Within B3LYP, LaCoGe$_{3}$ [I4mm, no. 107] is found to have a heat of formation of -0.4 eV atom⁻¹.
Within B3LYP, honeycomb lithium iridate is found to have an elastic stiffness constant C$_{33}$ of 186 GPa, an elastic stiffness constant C$_{44}$ of 42.6 GPa and an elastic stiffness constant C$_{66}$ of 98.0 GPa.
cattierite (cobalt disulfide) was studied in optB86b-vdW, where its net magnetization equals 0.3 Bohr magnetons per atom. As measured, CoS2 (Pa-3) has a saturation moment per atom of 0.3 μB (cubic pyrite).
Within revPBE+D3, cubic perovskite KMnF3 [Pm-3m] is found to have a K$_{0}$ of 56 GPa. When it is measured, the bulk modulus is 63.22 GPa (perovskite, single crystal, 298 K, isothermal, ultrasonic pulse).
Within PBE0, sodium iodide [Fm$\bar{3}$m, no. 225] (remark: without LO-TO splitting) is found to have a highest phonon wavenumber at q = 0 (without LO–TO splitting) of 108 cm^-1. As measured, NaI (Fm-3m) has a highest zone-centre phonon of 115 cm⁻¹ (film, far-infrared transmission).
ferrosilite (ferrous metasilicate) [Pbca, no. 61] was studied in PBE0 (remark: in its own antiferromagnetic order), where its net magnetization equals 0.0 Bohr magnetons per atom.
rock-salt AgBr [Fm-3m] was studied in vdW-DF2, where its heat of formation equals -0.5 eV atom⁻¹. In experiments on it, the formation enthalpy is -24 kcal/mol (298 K).
KTP-type thallium titanyl phosphate was studied in HSEsol, where its ε$_{inf}$ equals 3.96.
BaLa$_{2}$In$_{2}$S$_{7}$ [Pbam, no. 55] was studied in GGA-PBEsol, where its length of lattice vector a equals 11.486 angstrom and its c lattice constant equals 4.045 angstrom.
Within HSE06+D3, K2Mg(CO3)2 [R-3m] is found to have an elastic stiffness constant C$_{33}$ of 67.7 GPa, an elastic stiffness constant C$_{44}$ of 10.7 GPa and an elastic stiffness constant C$_{66}$ of 64.3 GPa.
Within DD-RSH-CAM with spin-orbit coupling, antifluorite sodium telluride (r2SCAN+rVV10 optimized structure) is found to have a theoretical smallest valence-to-conduction band separation at the same k-point of 3.67 eV.
half-Heusler ErPdSb was studied in GGA-PBE, where its V/N equals 24 Å^3/atom.
Within G0W0 and the Wannier-Mott model, for the lowest exciton, which may be dark or indirect, hexagonal InGaO$_{3}$ [P6$_{3}$/mmc, no. 194] (r2SCAN-optimized structure) (remark: estimated for the indirect exciton, with the direct one at 3.77 eV, and with the binding by the Wannier–Mott model) is found to have a theoretical E$_{g}$ (optical) of 3.48 eV. Experimentally, InGaO3 (β-Ga2O3 type, C2/m) has a band gap of 3.3 eV (approximate).
BN [F-43m] was studied in optB88-vdW, where its V/N equals 6 Å^3/atom. When it is measured, the volume is 5.91 Å³/atom (diffraction).
Within rev-vdW-DF2, Reuss's bound, as under hydrostatic pressure, PdCrO$_{2}$ [R$\bar{3}$m, no. 166] is found to have a K$_{0}$ of 159 GPa.
Within RPBE, Fe2P [P-62m] is found to have a V/N of 11 Å^3/atom. In experiments on it, the volume is 11.42 Å³/atom (85 K, diffraction).